{"compound": "lithium aluminum fluoride Li2AlF5", "space_group": "C2/m", "method": "DFT (r2SCAN)", "magnetic moment per atom [μB/atom]": 0.00}
{"compound": "sodium sulfide Na2S2", "space_group": "Immm", "method": "DFT (r2SCAN)", "heat of formation [eV/atom]": -0.96, "experiment": "Na2S2 (P-62m): formation enthalpy -94.9 kcal/mol (298 K)"}
{"compound": "CsScS2O8", "space_group": "P-3", "method": "hybrid DFT (HSE06)", "calculated direct band gap [eV]": 6.88}
{"compound": "intermetallic Pd10Pt12Cu5", "space_group": "F-43m", "method": "DFT (PBEsol)", "heat of formation [eV/atom]": -0.05}
{"compound": "titanium molybdenum silicide Ti2Mo3Si3", "space_group": "P1", "method": "r2SCAN+rVV10", "bulk modulus [GPa]": 217, "modulus of rigidity [GPa]": 127, "elastic modulus (E) [GPa]": 319}
{"compound": "SrHfP2", "space_group": "R-3m", "method": "DFT (r2SCAN)", "density ρ [g/cm^3]": 6.00, "energy relative to competing phases [meV per atom]": -62, "DOS at the Fermi level [per eV per atom]": 0.09}
{"compound": "intermetallic AcRhIn5", "space_group": "P4/mmm", "method": "DFT (PBEsol)", "300 K nanowire resistivity for a square cross section 8 nm on a side [μΩ·cm]": 28.7}
{"compound": "TaO4Cl", "space_group": "Cc", "method": "DFT (r2SCAN)", "high-frequency dielectric constant": 4.07}
{"compound": "silver barium tin telluride Ag2BaSnTe4", "space_group": "I-42m", "method": "r2SCAN+rVV10", "heat of formation [eV/atom]": -0.62}
{"compound": "intermetallic TiAl4", "space_group": "I4/m", "method": "DFT (r2SCAN)", "density ρ [g/cm^3]": 3.26, "energy relative to competing phases [meV per atom]": 120, "crystal binding energy relative to isolated atoms [eV/atom]": 4.04, "DOS at the Fermi level [per eV per atom]": 0.65}
{"compound": "sodium bismuth antimonide Na3Bi4Sb", "space_group": "P4/mmm", "method": "r2SCAN+rVV10", "heat of formation [eV/atom]": -0.23}
{"compound": "cesium potassium tin fluoride CsKSnF4", "space_group": "Pnma", "method": "DFT (r2SCAN)", "calculated direct band gap [eV]": 2.37}
{"compound": "α-Ta2C", "space_group": "P-3m1", "method": "isotropic Eliashberg theory in PBEsol", "isotropic Eliashberg Tc [K]": 0.0, "experiment": "superconducting temperature 3.26 K"}
{"compound": "NbO4Cl", "space_group": "C2", "method": "r2SCAN, of the electrons alone, at long wavelengths", "Δn": 0.443, "refraction index": 2.023}
{"compound": "intermetallic Pt3CdGa2", "space_group": "P4/mmm", "method": "DFT (r2SCAN)", "cell volume per atom [Å3/atom]": 15.7}
{"compound": "lutetium nickel boride LuNiB4", "space_group": "Cmmm", "method": "DFT (r2SCAN)", "magnetic moment per atom [μB/atom]": 0.00}
{"compound": "intermetallic Zr2ZnAl3", "space_group": "R-3m", "method": "phonons alone in r2SCAN, at 300 K", "electron λ_mfp (300 K, r2SCAN) [nm]": 11.6}
{"compound": "CaLi2SiO4", "space_group": "I-42m", "method": "DFT (r2SCAN)", "density ρ [g/cm^3]": 2.97, "crystal binding energy relative to isolated atoms [eV/atom]": 5.57}
{"compound": "silver bismuth sulfide AgBiS2", "space_group": "Fd-3m", "method": "hybrid DFT (HSE06)", "calculated band gap Eg [eV]": 1.44, "experiment": "AgBiS2 (alloy, Fm-3m): band gap 0.98 eV (295 K, UV-Vis-NIR absorption)"}
{"compound": "ZnB2S4", "space_group": "I-4", "method": "DFT (r2SCAN)", "calculated direct band gap [eV]": 3.10}
{"compound": "lanthanum bismuth arsenide LaBi3As4", "space_group": "Pm-3m", "method": "r2SCAN+rVV10", "cell volume per atom [Å3/atom]": 27.6}
{"compound": "Pb3I2Br4", "space_group": "P-3m1", "method": "hybrid DFT (HSE06)", "calculated band gap Eg [eV]": 3.12}
{"compound": "NaZnF3", "space_group": "Pnma", "method": "HSE06+D3", "magnetic moment per atom [μB/atom]": 0.00}
{"compound": "Lu4Ir2Sb3", "space_group": "P-3m1", "method": "r2SCAN, from the Fermi surface", "average plasma frequency [eV]": 2.23}
{"compound": "intermetallic ZrNiPt2", "space_group": "P4/mmm", "method": "DFT (PBEsol)", "calculated band gap Eg [eV]": 0.00}
{"compound": "Cr2NiSe2S2", "space_group": "Imma", "method": "DFT (r2SCAN)", "heat of formation [eV/atom]": -0.80}
{"compound": "Ba2OsH6", "space_group": "Fm-3m", "method": "time-dependent LDA", "energy of the dominant peak in the electron energy-loss spectrum from time-dependent DFT [eV]": 25.3}
{"compound": "beta-Cu4BaS3", "method": "DFT (r2SCAN)", "cell volume per atom [Å3/atom]": 18.1, "experiment": "volume 18.24 Å³/atom (diffraction)"}
{"compound": "K16O9", "space_group": "Immm", "method": "DFT (r2SCAN)", "calculated Kane energy parameter of the lowest vertical band-to-band transition [eV]": 0.01}
{"compound": "indium titanium fluoride In2TiF6", "space_group": "P63mc", "method": "r2SCAN, static, by perturbation theory", "powder d_eff in the static limit [pm/V]": 0.89, "static SHG coefficient d for parallel polarizations in the optimal direction [pm/V]": 1.63}
{"compound": "rocksalt ThC", "method": "DFT (r2SCAN)", "cell volume per atom [Å3/atom]": 19.3}
{"compound": "lithium zinc phosphide LiZn4P3", "space_group": "R-3m", "method": "DFT (r2SCAN)", "heat of formation [eV/atom]": -0.39}